Calculated properties

Formula; Symmetry; Theory; Mean atomic volume [Å3/atom]; measured
Ac2O3; R-3c; HSE06 hybrid DFT; 19.5; Ac2O3 (P-3m1): volume 18.16 Å³/atom (diffraction)